Simulation summary

rev-vdW-DF2 gives SnSb$_{2}$Te$_{4}$ (No. 166) a V/N of 32.6 Å³ per atom. Measurements on SnSb2Te4 (R-3m) find a volume of 31.94 Å³/atom (diffraction).

SevenNet-l3i5+D3(BJ) (machine-learned potential) predicts that YTaBr$_{8}$ (No. 3) has a V/N of 32.5 Å³ per atom.

PBEsol gives Mg4CdO5 (Immm) a V/N of 10.2 Å³ per atom.

MACE-MPA-0 (machine-learned potential) gives HfTiZr$_{2}$O$_{8}$ (No. 2) a V/N of 12.5 Å³ per atom.

optB88-vdW predicts that AgHgAsS3 (Cc) has a V/N of 23.0 Å³ per atom. As measured, it has a volume of 21.86 Å³/atom (diffraction).

SevenNet-l3i5 (machine-learned potential) gives Sb4S3Te3 (C2/m) a V/N of 30.8 Å³ per atom.

PBEsol gives SnSiO4 (Pc) a V/N of 16.7 Å³ per atom.

PBE gives orthorhombic CaZrO3 (Pnma) a V/N of 13.2 Å³ per atom. In the lab, CaZrO3 (Pnma) shows a volume of 12.87 Å³/atom (diffraction).

PBEsol predicts that Hg$_{5}$SSe$_{2}$Te$_{2}$ (No. 160) has a V/N of 30.3 Å³ per atom.

PET-OMAD-S (machine-learned potential) gives In$_{6}$PSb$_{5}$ (No. 164) a V/N of 26.2 Å³ per atom.

PBE gives InGa3S6 (R3) a V/N of 19.8 Å³ per atom.

PBEsol gives Sn$_{2}$Ge$_{5}$Si (No. 6) a V/N of 25.2 Å³ per atom.